{"formula": "tetragonal Cs5P5Se12", "sg": "#81", "experiment": "volume = 33.46 Å³/atom (292 K, diffraction)", "xc": "HSE06", "volume [Å³/atom]": 36}
{"formula": "hexagonal Sc5Si3", "sg": "#193", "xc": "HSEsol", "volume [Å³/atom]": 19}
{"formula": "half-Heusler TiCoSb", "xc": "rev-vdW-DF2", "energy of formation [eV/atom]": -0.7}
{"formula": "cubic HoPt3", "sg": "#221", "xc": "LDA", "energy of formation [eV/atom]": -1.1}